Computed values

- TiZrSi₂ (No. 47): DFT-PBE DOS within ~0.2 eV of EF 0.535 states/eV per atom, average Fermi velocity 4.339 10⁵ m/s
- GaIrCu₂ (No. 225), at 20 gigapascals: TPSS DOS within ~0.2 eV of EF 0.407 states/eV per atom, average Fermi velocity 7.337 10⁵ m/s
- PdCo (No. 187): DFT (r2SCAN) DOS within ~0.2 eV of EF 0.933 states/eV per atom, average Fermi velocity 3.660 10⁵ m/s, spin polarization around the Fermi energy -73.47 %, max. atomic spin moment ms 2.112 μ_B [experiment: PdCo (alloy, Fm-3m): ordered moment 2 μB (for Co, neutron diffuse scattering)]
- TaVSe₄ (No. 187), ε_biax = -2% in the (0001) plane: DFT (r2SCAN) DOS within ~0.2 eV of EF 0.418 states/eV per atom, spin polarization around the Fermi energy 2.13 %, max. atomic spin moment ms 1.105 μ_B
- BiInAu₂Co (No. 156), in the CoAu₂InSb lattice: DFT-PBE DOS within ~0.2 eV of EF 0.904 states/eV per atom, spin polarization around the Fermi energy -55.68 %, max. atomic spin moment ms 1.696 μ_B
- AlBNAs (No. 25), at 4 gigapascals: WC DOS within ~0.2 eV of EF 0.196 states/eV per atom, average Fermi velocity 8.418 10⁵ m/s
- AlNbTiLu (No. 25): LAK DOS within ~0.2 eV of EF 0.881 states/eV per atom, average Fermi velocity 2.721 10⁵ m/s
- Ta2NbSi6 (C222): DFT-PBE DOS within ~0.2 eV of EF 0.368 states/eV per atom
- Ti4InAlO2 (P-6m2), +1.6% biaxial strain in the (10-10) plane: DFT (LDA) DOS within ~0.2 eV of EF 0.691 states/eV per atom
- Pd₂IrCo₂Si₅ (No. 99): DFT-PBE DOS within ~0.2 eV of EF 0.577 states/eV per atom
- PtTe (P63/mmc): DFT-PBEsol DOS within ~0.2 eV of EF 0.561 states/eV per atom, average Fermi velocity 6.514 10⁵ m/s, total energy with respect to the R3̄m structure 132.0 meV per atom
- Ni₂BaAs₂ (No. 12), ε_biax = +1.6% in the (001) plane: DFT (r2SCAN) DOS within ~0.2 eV of EF 0.666 states/eV per atom
- dimercury oxide (Hg₂O) (No. 224): DFT-PBEsol (remark: doubtful) DOS within ~0.2 eV of EF 0.319 states/eV per atom
- Co₂Ir (No. 164), +2.4% strain applied along the [0001] axis: DFT-PBEsol (remark: not the ground state) DOS within ~0.2 eV of EF 1.312 states/eV per atom, average Fermi velocity 3.082 10⁵ m/s, spin polarization around the Fermi energy -21.74 %, max. atomic spin moment ms 1.677 μ_B, energy relative to the unstrained structure 8.383 meV per atom, uniaxial stress (+ tensile, − compressive) 9.353 GPa
- Bi₃Ge (No. 8): AM05 DOS within ~0.2 eV of EF 0.538 states/eV per atom
- VTiP₂ (No. 44), ε_biax = +1.6% in the (010) plane: DFT-PBEsol (remark: doubtful: the smearing may have much effect on the result) DOS within ~0.2 eV of EF 0.962 states/eV per atom, average Fermi velocity 1.765 10⁵ m/s, max. atomic spin moment ms 0.000 μ_B
- SnNiRhMn (No. 216), +3% biaxial strain parallel to (111), zero out-of-plane strain: DFT-PBEsol DOS within ~0.2 eV of EF 0.779 states/eV per atom, average Fermi velocity 3.978 10⁵ m/s, spin polarization around the Fermi energy -31.76 %, max. atomic spin moment ms 3.582 μ_B, energy relative to the unstrained structure 30.05 meV per atom, mean in-plane stress σ∥ (positive = tensile) 10.47 GPa
- PtIr (No. 12): DFT (LDA) DOS within ~0.2 eV of EF 1.298 states/eV per atom, average Fermi velocity 3.849 10⁵ m/s
- FeCuF₄ (No. 65): DFT-PBEsol (remark: doubtful) DOS within ~0.2 eV of EF 0.552 states/eV per atom, spin polarization around the Fermi energy -98.41 %
- Pt6Ge2Si (P-6), -2.4% biaxial strain in the (11-20) plane, other dimensions held: AM05 DOS within ~0.2 eV of EF 0.193 states/eV per atom
- Zr₂SrBaSe₆ (No. 187), in the BaSrZr₂S₆ lattice: SCAN DOS within ~0.2 eV of EF 0.182 states/eV per atom
- PtFe (Pm-3m), on the lattice of CoFe: DFT-PBEsol DOS within ~0.2 eV of EF 1.314 states/eV per atom, average Fermi velocity 4.132 10⁵ m/s, spin polarization around the Fermi energy -34.39 %, c11 338.6 GPa, c12 579.6 GPa, c44 262.3 GPa
- L12 yttrium trialuminide: DFT (r2SCAN) DOS within ~0.2 eV of EF 0.279 states/eV per atom, average Fermi velocity 8.709 10⁵ m/s, shear modulus (VRH average) 69.05 GPa, Hill-averaged Young's modulus 161.6 GPa, c11 171.5 GPa, c12 36.66 GPa
- L12 ScGa3 (Pm-3m): DFT-PBEsol DOS within ~0.2 eV of EF 0.412 states/eV per atom, average Fermi velocity 6.875 10⁵ m/s